Calculations on Ni<sub>Li</sub> (site 2 of 2) in Föppl-structure lithium peroxide (substitution level 1/16) with HSE (remark: doubtful) yield a theoretical maximum gap around the Fermi energy of 2.181 eV. Experiment gives undoped LiO (P63/mmc) an optical gap of 3.0 eV (powder, 295 K, UV/Vis diffuse reflectance).

Calculations on Ca2LaTaN4 [Pmn21] with DD-r²SCANH yield a theoretical maximum gap around the Fermi energy of 3.707 eV and a theoretical HOMO-LUMO energy gap ΔE<sub>HL</sub> of 3.707 eV.

Calculations on RbGaSbH [P3m1] with HSE yield a theoretical maximum gap around the Fermi energy of 1.369 eV and a theoretical HOMO-LUMO energy gap ΔE<sub>HL</sub> of 1.369 eV.

With SOGGA, we obtain for Ge<sub>P</sub> in PNF<sub>2</sub> [Cmc2<sub>1</sub>, no. 36] (substitution level 1/8) a theoretical maximum gap around the Fermi energy of 4.972 eV and a theoretical HOMO-LUMO energy gap ΔE<sub>HL</sub> of 0.034 eV.